Computed values

Within DFT-PBEsol, β-Sn3N4 in P63/m (-1% uniaxial strain along [0001]) (remark: doubtful: the gap is so narrow that the bands may be crossed or inverted) is found to have a theoretical band gap of 0.1 eV. In experiments on unstrained Sn3N4 (Fd-3m), the band gap is 1.6 eV (powder, soft X-ray absorption and emission spectroscopy).

Within HSE06@PBE, vaterite calcium carbonate (Ama2 model) is found to have a theoretical band gap of 6.7 eV.

Within PBE+D3(BJ), Mo2S3Te in P3m1 is found to have a theoretical band gap of 0.0 eV.

Within GLLB-SC, Sn2SSe3 in P-3m1 (-0.5% biaxial strain in the (0001) plane) (remark: doubtful: the k-points may have missed a band edge, or a crossing of bands) is found to have a theoretical band gap of 1.3 eV.

Within DFT-PBE, Cd4S3Se in P-43m (-2% uniaxial strain along [110]) is found to have a theoretical band gap of 0.8 eV.

Within PBE0@PBE, ZnCaO2 in P3m1 (-1% biaxial strain in the (0001) plane) is found to have a theoretical band gap of 4.8 eV.

Within GW (G₀W₀@PBEsol), vacancy-ordered double perovskite Cs2TeCl6 in Fm-3m is found to have a theoretical band gap of 4.2 eV. As measured, Cs2TeCl6 (Fm-3m) has an optical gap of 2.51 eV (powder, optical absorption edge).

Within DFT-PBE, spinel mercury chromium sulfide (+1.5% uniaxial strain along [001], other dimensions held) is found to have a theoretical band gap of 0.0 eV. As measured, unstrained HgCr2S4 (spinel, Fd-3m) has an optical gap of 1.4 eV (298 K).

Within optB88-vdW, CdIn2SiO6 in P-6m2 is found to have a theoretical band gap of 0.0 eV.

Within DFT-PBEsol, Sn5Ge4Si in Cm (+1% uniaxial strain along [010]) is found to have a theoretical band gap of 0.0 eV.

Within DFT (LDA), Ni3Pt2Co3 in P-4m2 is found to have a theoretical band gap of 0.0 eV.

Within DFT-PBE, Cu3Au7 in C2 (+3% biaxial strain in the (100) plane, other dimensions held) is found to have a theoretical band gap of 0.0 eV.

Within HSE03, calcite-type FeBO3 in R-3c (spins ferromagnetic) is found to have a theoretical band gap of 2.3 eV.

Within DFT-r2SCAN, Ta2CaPbO6 in P4/mmm (at 8 GPa) is found to have a theoretical band gap of 0.0 eV.

Within GW (G₀W₀@PBE), Be2C in Fm-3m is found to have a theoretical band gap of 1.9 eV.

Within SCAN, Al3AsSb2 in P3m1 (+3% uniaxial strain along [11-20], other dimensions held) is found to have a theoretical band gap of 0.2 eV.